| Formula | Symmetry | Case | Theory | Remark | v_L (polycrystal) [km/s] | Aggregate shear-wave velocity V_S [km/s] | Elastic Debye temperature θ_D [K] | observed |
|---|---|---|---|---|---|---|---|---|
| ruthenium aluminide (RuAl) | Pm-3m, no. 221 | on the lattice of NiAl | SevenNet-l3i5 (machine-learned potential) | - | 7.276 | 3.634 | 529.9 | - |
| bcc niobium | - | - | CHGNet 0.3.0 (machine-learned potential) | - | 4.160 | 1.076 | 138.3 | longitudinal speed of sound 5.1 km/s (298 K), transverse speed of sound 2.1 km/s (polycrystal, 293 K), Debye temperature 268 K (from elastic constants, derived from measured elastic constants by VRH averaging) |
| cubic perovskite BaNbO3 | - | - | MACE-MPA-0 (machine-learned potential) | - | 6.240 | 3.326 | 455.8 | - |
| MnIrAl2 | P4/mmm, no. 123 | - | DFT (PBEsol) | - | 6.029 | 3.391 | 479.4 | - |
| GaRu3C | Pm-3m | - | PET-OMat-S (machine-learned potential) | - | 6.505 | 3.654 | 515.1 | - |
| Li3In | Fm-3m | - | PET-OMat-S (machine-learned potential) | - | 3.749 | 2.150 | 270.0 | - |
| Ga3SbAs2 | P3m1, no. 156 | - | DFT (PBEsol) | doubtful: the k-mesh, or the interpolation on it, may be too coarse | 4.390 | 2.429 | 276.9 | - |
| beta-cobalt | - | - | SevenNet-l3i5 (machine-learned potential) | - | 4.529 | 2.654 | 394.7 | Debye temperature 410 K (cubic); Co (P63/mmc): longitudinal speed of sound 5.827 km/s (298 K), transverse speed of sound 3.1 km/s (293 K) |
| lead selenide (PbSe) | Fm-3m, no. 225 | at 4 GPa | GFN1-xTB (tight binding) | - | 4.341 | 2.325 | 264.3 | PbSe (NaCl type, Fm-3m) at ambient pressure: longitudinal speed of sound 3220 m/s, transverse speed of sound 1760 m/s; PbSe (cubic, Fm-3m) at ambient pressure: Debye temperature 138 K (single crystal) |
| cubic zinc hexafluorozirconate | - | - | MACE-MPA-0 (machine-learned potential) | - | 5.981 | 2.990 | 387.2 | - |
| zinc blende cobalt mononitride | - | - | PET-OMat-S (machine-learned potential) | - | 6.707 | 2.275 | 362.6 | - |
| β-mercury sulfide | F-43m, no. 216 | on the lattice of CdS | DFT (PBE) | - | 3.254 | 1.394 | 158.1 | unstrained HgS (cinnabar, P3121): longitudinal speed of sound 2.4 km/s, transverse speed of sound 1.27 km/s; unstrained HgS (phase not stated): Debye temperature 152 K (calorimetric, extrapolated to 0 K) |